Calculated properties

crystal & space group & lab value & functional & remark & ΔE_f [eV atom⁻¹] \\
\hline
Rb2PdI6 (rubidium hexaiodopalladate(IV)) & Fm-3m & - & r²SCAN & - & -1.05 \\
BeZn3Te4 & P3m1 & - & PBEsol+D3(BJ) & - & -0.29 \\
orthorhombic platinum monogermanide & - & formation enthalpy -90.79 kJ/mol (direct synthesis calorimetry) & GGA-PBEsol & doubtful: it includes the strain energy of another functional's geometry & -0.50 \\
IrCu & P-1 & - & GGA-PBEsol & - & 0.48 \\
TiHf3C3N & R3m & - & GGA-PBE & - & -1.20 \\
ScYAl2O6 (scandium yttrium aluminum oxide) & R3 & - & MACE-MPA-0 (machine-learned potential) & - & -3.39 \\
ZrSnSe4 (zirconium tin selenide) & P2/m & - & GGA-PBE & doubtful: it includes the strain energy of another functional's geometry & -0.78 \\
SrMoO2S & P4/mmm & - & GGA-PBE & doubtful: it includes the strain energy of another functional's geometry & -1.81 \\
TiTaGe2 (titanium tantalum germanide) & Pmm2 & - & r²SCAN & doubtful: it includes the strain energy of another functional's geometry & -0.29 \\
HfTi2MoN4 (hafnium titanium molybdenum nitride) & P4/mmm & - & MACE-MPA-0 (machine-learned potential) & - & -1.41 \\
ZnTiBr6 (zinc titanium bromide) & R-3 & - & GGA-PBEsol & - & -1.12 \\
Pb2CdSeTe2 & I4mm & - & GGA-PBE & - & -0.40 \\
Nb4N & Pm-3m & - & BLYP & - & -0.33 \\
Co2Ru3Si10 (cobalt ruthenium silicide) & I4/mmm & - & GGA-PBEsol & - & -0.42 \\
Mo6TlTe8 (molybdenum thallium telluride) & R-3 & - & r²SCAN & - & -0.30 \\
AgCuCl2 & P-4m2 & - & PBE+D3(BJ) & - & -0.29 \\
Mo3SnS8 & P-6m2 & - & PET-OMAD-S (machine-learned potential) & doubtful: it includes the strain energy of another functional's geometry & -0.69 \\
BaCaHf2O6 & P4/mmm & - & GGA-PBEsol & - & -3.42 \\
CdHgSeTe & P3m1 & - & PET-OMat-S (machine-learned potential) & - & -0.35 \\
BaMn7O12 (barium manganese oxide) & Im-3 & - & PBE+U & - & -2.10 \\
Ge2S3Se & P3m1 & - & rev-vdW-DF2 & - & -0.27 \\
Ge3TiO8 & C2/m & - & GGA-PBEsol & doubtful: it includes the strain energy of another functional's geometry & -2.07 \\
Hf2ZrNbO8 (hafnium zirconium niobium oxide) & Pmm2 & - & AM05 & doubtful: it includes the strain energy of another functional's geometry & -3.33 \\
KHS (potassium bisulfide) & P21/m & KHS (R-3m): formation enthalpy -264 kJ/mol & GGA-PBEsol & - & -0.80 \\